DFT results

r²SCAN+rVV10 predicts that TeO2 (space group P2_1/c) has a K0 of 30 GPa. In the lab, TeO2 (paratellurite, P41212) shows a bulk modulus of 45 GPa (298 K, adiabatic).

DFT-PBEsol gives Ti5Co6Ni2Cu2In5 (space group I-4m2) a formation energy from the elements of -0.3 eV atom⁻¹.

DFT-r2SCAN predicts that V3Ga2N (space group P4_132) has a K0 of 215 GPa.

DFT-r2SCAN gives Cs5Ge2TeS6(001) (space group P-1) a surface energy γ of 0.1 J m⁻².

DFT-r2SCAN predicts that SrSc2SiO6 (space group C2) has a formation energy from the elements of -3.5 eV atom⁻¹.

DFT-r2SCAN gives Hf2WO7 (space group P-1) an atomic volume of 12 Å³/atom.

DFT-r2SCAN predicts that Fe2IrB2 (space group P4/mbm) has an atomic volume of 10 Å³/atom.

DFT-r2SCAN predicts that CaMnSiO5 (space group C2/c) has a G-modulus of 73 GPa and a tensile modulus of 189 GPa.

r²SCAN+rVV10 predicts that NbRuWTe6 (space group P-1) has a formation energy from the elements of -0.3 eV atom⁻¹.

r²SCAN+U gives CsVF3 (space group P6_3mc) a highest magnetic moment on any atom of 2.31 μ_B, a net magnetization of 0.00 T and a ferromagnetic stabilization energy relative to the lowest competing magnetic order of -55 meV per magnetic atom.

DFT-PBEsol predicts that CaLaNi6Cu4 (space group P6/mmm) has a formation energy from the elements of -0.2 eV atom⁻¹.

DFT-r2SCAN predicts that DyFe3Co2 (space group P6/mmm) (remark: 4f moments left out) has a highest magnetic moment on any atom of 2.82 μ_B, a net magnetization of 1.46 T, a modulus of the electron spin polarization P(EF) of 51 % and a ferromagnetic stabilization energy relative to the lowest competing magnetic order of 170 meV per magnetic atom.

DFT-r2SCAN predicts that MnGa2Si3 (space group C2/m) has a highest magnetic moment on any atom of 2.69 μ_B, a net magnetization of 0.00 T, a modulus of the electron spin polarization P(EF) of 0.00 % and a ferromagnetic stabilization energy relative to the lowest competing magnetic order of -20 meV per magnetic atom.

r²SCAN+rVV10 predicts that WCu3As4 (space group P-3m1) (nonmagnetic calculation) has a ρ of 8.59 g cm⁻³, a cohesive energy of 3.95 eV atom⁻¹ and an electronic density of states at the Fermi level N(EF) of 0.487 per eV per atom.

r²SCAN+rVV10 gives Ag3ZrNbS5 (space group Cm) a ρ of 5.52 g cm⁻³, an energy relative to competing phases of 108 meV atom⁻¹, a cohesive energy of 4.61 eV atom⁻¹ and an electronic density of states at the Fermi level N(EF) of 0.14 per eV per atom.

r²SCAN+rVV10 predicts that WOI2 (space group C2/m) has an atomic volume of 29 Å³/atom.

DFT-r2SCAN predicts that SrW5Si3 (space group Cmmm) has a computed band gap of 0.0 eV.

DFT-r2SCAN gives Ba2Mn2Ni5ZnGe2As2 (space group I4/mmm) a total magnetic moment per atom of 0.0 μB per atom.

r²SCAN+rVV10 predicts that Y2Mn3P4 (space group Pnma) has a ρ of 4.31 g cm⁻³, an energy relative to competing phases of 64 meV atom⁻¹, a cohesive energy of 4.80 eV atom⁻¹ and an electronic density of states at the Fermi level N(EF) of 0.15 per eV per atom.

r²SCAN+U predicts that MnZr2O5 (space group Cmcm) has a ρ of 4.71 g cm⁻³ and an energy relative to competing phases of 41 meV atom⁻¹.

AFQMC on the volume (with the RPA's size correction and r²SCAN's curve) gives rock-salt ScN (space group Fm-3m) an auxiliary-field QMC bulk modulus B of 227 GPa and a V_AFQMC of 11.32 Å³/atom. Experimentally, it has a bulk modulus of 221 GPa (powder, synchrotron XRD in a diamond anvil cell to 53.9 GPa) and a volume of 11.39 Å³/atom (diffraction).

r²SCAN+U predicts that MgNi3Mn2O8 (space group Imm2) has a highest magnetic moment on any atom of 2.64 μ_B, a net magnetization of 0.00 T and a ferromagnetic stabilization energy relative to the lowest competing magnetic order of -43.9 meV per magnetic atom.

r²SCAN+rVV10 predicts that SnNb2O5 (space group P1) has a ρ of 5.42 g cm⁻³, an energy relative to competing phases of 62 meV atom⁻¹, a cohesive energy of 6.41 eV atom⁻¹ and an electronic density of states at the Fermi level N(EF) of 0.08 per eV per atom.

r²SCAN+rVV10 predicts that IrO3(NO2)2 (space group P42/mnm) has a formation energy from the elements of -0.1 eV atom⁻¹.